{"formula": "Hf3Mo2N6Zr", "sg": "P-6m2, hexagonal", "xc": "MACE-MPA-0 (machine-learned potential)", "lowest optical phonon at the zone centre (negative if imaginary) [cm⁻¹]": 56.77}
{"formula": "Al5As3N2", "sg": "Cm, monoclinic", "xc": "r2SCAN", "energy of formation [eV/atom]": -0.75}
{"formula": "Pt2SSe", "sg": "Fmmm, orthorhombic", "case": "-2.25% uniaxial strain along [100]", "xc": "r2SCAN", "remark": "without LO-TO splitting", "top optical phonon [cm-1]": 397}
{"formula": "Cu2Se3Si", "sg": "Cmc2_1, orthorhombic", "xc": "HSE06", "calculated smallest direct gap [eV]": 1.819}
{"formula": "PtSb2", "sg": "Pnnm", "xc": "PET-OMAD-S (machine-learned potential)", "lowest optical phonon at the zone centre (negative if imaginary) [cm⁻¹]": 65.81}
{"formula": "Pb2Si5Sn", "sg": "Cm, monoclinic", "xc": "r2SCAN", "density of states within about 0.4 eV of the Fermi level [states/eV per atom]": 0.073, "highest zone-centre vibration of the computed cell [cm⁻¹]": 476.6, "energy of mixing from Sn3Si5 and Pb3Si5 in the Cm structure [meV/atom]": 0.689}
{"formula": "MgTe4Zn3", "sg": "P-43m, cubic", "case": "+1.5% biaxial strain in the (110) plane", "expt.": "unstrained MgTe4Zn3 (alloy, F-43m): band gap 2.4 eV (UV-vis-NIR transmittance)", "xc": "HSE06", "calculated band gap [eV]": 2.13}
{"formula": "Ga4P3Sb", "sg": "I-42m", "xc": "PBEsol", "remark": "without LO-TO splitting", "top optical phonon [cm-1]": 364}
{"formula": "Mn2Pb2S3Te", "sg": "Pm, monoclinic", "xc": "PBEsol+U+SOC", "remark": "not the ground state", "largest spin moment on one atom [μB]": 4.565, "largest orbital moment on one atom, in size [μB]": 0.005}
{"formula": "Ca2S3SeZn2", "sg": "Pm, monoclinic", "xc": "PBEsol", "static permittivity": 10.5}
{"formula": "ZrNbRuN3", "sg": "P6322", "xc": "HSE06", "energy of formation [eV/atom]": -0.70}
{"formula": "BHf3N2", "sg": "Immm, orthorhombic", "case": "-2.25% biaxial strain in the (001) plane", "xc": "LDA", "volume [Å³/atom]": 11.4}